With SCAN, we obtain for anatase hafnium(IV) oxide (#141) a calculated smallest valence-to-conduction band gap at the same k-point of 5.273 eV. Experiment gives HfO2 (phase not stated) a smallest direct gap of 5.9 eV.
Calculations on Sr2HfSnO6 (P4/mmm) (at 5 GPa) with BLYP yield a m_e* of 0.32 m₀.
Calculations on berlinite aluminium orthophosphate ((0001)-plane biaxial strain: +1%) with PET-MAD-S 1.6+D3(BJ) (machine-learned potential) yield a ΔE vs. the undeformed cell of 0.554 meV/atom and an average in-plane normal stress (+ tensile, − compressive) of 0.694 GPa.
Calculations on ordered Mg0.5Cd0.5Ga2O4 (#216) with SevenNet-0+D3(BJ) (machine-learned potential) yield a speed of sound (longitudinal, polycrystalline) of 6.510 km s⁻¹, a polycrystalline transverse sound velocity of 3.114 km s⁻¹ and a Debye temperature from elastic wave velocities of 466.1 K.
Calculations on ordered Si0.1Ge0.9 (#44) with PET-OMat-S (machine-learned potential) yield a lowest Γ-point phonon frequency excluding acoustic modes (imaginary reported as negative) of 66.08 cm-1.
With LDA, we obtain for CaCdNi4O8 (F-43m) an electronic density of states near the Fermi level (within about 0.4 eV) of 0.607 states/eV per atom, a spin polarization ratio near the Fermi energy of 52.79 % and a maximum local spin moment of 0.617 Bohr magnetons.
Calculations on ordered W0.5Mo0.5N (#164) (shear strain of +1.5% between the [0001] and [1-100] directions) with PW91 yield a calculated bandgap energy of 0.00 eV.
With LDA, we obtain for fluorite zirconium(IV) oxide an atomic volume of 10.6 Å^3/atom. Measurements on it find a volume of 11.34 Å³/atom (diffraction).
Calculations on GeSi6C7 (#160) (-0.5% strain applied along the [11-20] axis) with PBE yield a directionally averaged hole effective mass (harmonic mean) of 0.608 m₀, a ΔE vs. the undeformed cell of 0.371 meV/atom and a uniaxial normal stress (compression negative) of -2.238 GPa.
With PBEsol, we obtain for rock-salt aluminium nitride an average ε_∞ of 5.152, an orientationally averaged refractive index in the long-wavelength limit of 2.270 and a linear birefringence (e-ray index minus o-ray index) of 0.000. Experimentally, AlN (P63mc) has an electronic permittivity of 4.6 and a refractive index of 2.15 (infrared).
With MACE-MPA-0 (machine-learned potential), we obtain for scandium(III) phosphate (ScPO4) (#82) a single-crystal elastic constant C11 of 38.19 GPa, a single-crystal elastic constant C12 of -9.92 GPa, a single-crystal elastic constant C13 of 7.90 GPa, a single-crystal elastic constant C33 of 35.80 GPa and a single-crystal elastic constant C44 of -0.01 GPa.
Calculations on GeWO5 (#51) (+0.5% strain applied along the [100] axis) with PBE yield a calculated bandgap energy of 0.00 eV.